Computed values

Compound & Symmetry & Case & observed & Method & Remark & Result \\
\hline
(010)-oriented Zr3CN2 surface & Immm, #71 & thickness t = 9.3 Å & - & DFT-PBE & - & work function Φ 2.5 eV \\
AlB2-type YB2 & - & - & volume = 12.12 Å³/atom (diffraction) & PET-OMat-S (machine-learned potential) & - & volume 12 A^3/atom \\
ZnMgAg & Cmcm, #63 & - & - & DFT (LDA) & doubtful: the cell and its end members may not have kept one structure & ΔH_mix relative to AgZn2 (P63/mmc) and AgMg2 (P63/mmc) -75.59 meV/atom \\
ZnHgCd3Te5 & R3m, #160 & - & - & Stillinger-Weber (force field) & - & GH 18.78 GPa; modulus of elasticity (Hill average) 49.47 GPa; single-crystal elastic constant C11 74.85 GPa; single-crystal elastic constant C12 33.32 GPa; single-crystal elastic constant C13 29.54 GPa; single-crystal elastic constant C33 71.75 GPa \\
Ni2Pt2SiGe3 & Pm, #6 & Pb dopant on a Pt site (next to 5 Ge, 4 Ni and 1 Si), sublattice concentration 1/8 & - & PET-OMat-S (machine-learned potential) & - & substitution energy 3.8 eV \\
β′-MoO3 & P21/c & W substituting for Mo (site 2 of 2), 1 in 8 & undoped MoO3 (Pnma): band gap = 2.9 eV (crystalline) & DFT-PBEsol & - & calculated widest band gap in the vicinity of the Fermi level 1.306 eV; calculated HOMO-LUMO energy gap ΔEHL 1.306 eV \\
(100)-oriented tetragonal LaOCl surface & P4/nmm, #129 & thickness t = 4.1 Å & - & DFT-PBE & - & calculated minimum vertical band gap 4.795 eV \\
ordered Sn0.5Ge0.5Se & Pmc21, #26 & 2D slab, N = 3 layers & - & rev-vdW-DF2 & doubtful & conduction band minimum below the vacuum level 4.5 eV \\
In2Si2O7 & Fd-3m & - & - & DFT-PBE & - & largest normal-mode wavenumber at the simulation cell's Brillouin-zone center 793.8 cm⁻¹ \\
Pt5Ni7Fe2Mn2 & I-42m, #121 & - & - & DFT-PBE & - & volume 13 A^3/atom \\
Nb4S3Se5 & P3m1 & Cl substituting for Se (site 5 of 5), 1 in 15 & - & DFT (LDA) & doubtful & electronic DOS in a window of about ±0.4 eV centered on the Fermi energy 0.683 states/eV per atom \\
ScAlN2 & P4/mmm & Hf substituting for Sc, under +2% of biaxial strain in the (001) plane, 1 in 8 & - & DFT-PBEsol & - & calculated widest band gap in the vicinity of the Fermi level 0.687 eV; calculated HOMO-LUMO energy gap ΔEHL 0.000 eV \\
VTiHf2O8 & Cm, #8 & - & - & DFT-PBE & doubtful & conduction-band effective mass 2.77 m₀ \\
SnSi & F-43m & - & - & MACE-MPA-0 (machine-learned potential) & - & volume 27 A^3/atom \\
(100)-oriented HgK2O2 surface & I4/mmm, #139 & thickness t = 3.9 Å & - & HSE06@PBE & - & conduction band minimum below the vacuum level 0.8 eV \\
(100)-oriented rutile GeO2 surface & - & thickness t = 4.4 Å & - & DFT (LDA) & - & conduction band minimum below the vacuum level 6.3 eV \\
1T-CrTe2 & - & 2D slab, N = 3 layers & - & vdW-DF-C09 & - & work function Φ 5.2 eV \\
SnGeSb2Se2Te3 & Cm, #8 & - & - & WC & - & calculated HOMO-LUMO energy gap ΔEHL 0.000 eV \\
(10-10)-oriented MgS surface & P63mc, #186 & thickness t = 7.0 Å & - & r2SCAN+rVV10 & - & calculated band-gap energy 3.3 eV \\
CaCO & - & slab model of the (100) surface, ~9 Å thick, outermost C replaced by Si & - & DFT-PBEsol & - & electronic DOS in a window of about ±0.2 eV centered on the Fermi energy 0.543 states/eV per atom \\
Cd3SSeTe & P3m1 & - & - & HSEsol & - & calculated widest band gap in the vicinity of the Fermi level 0.590 eV; calculated HOMO-LUMO energy gap ΔEHL 0.590 eV \\
SnGeSb4Se8 & - & 2D slab & - & DFT (LDA) & doubtful & ionization potential 5.4 eV \\
ordered AlAs0.5Sb0.5 & R3m, #160 & - & - & DFT-PBE & - & unit-cell edge length a 4.230 Å; c 20.77 Å; ρ 3.879 g/cm³; avg. NN distance rNN 2.542 Å; minimum distance between any two atoms 2.488 Å \\
(11-20)-oriented SnPbSTe surface & R3m, #160 & thickness t = 8.6 Å & - & DFT-HSE06 & - & ionization potential 4.7 eV \\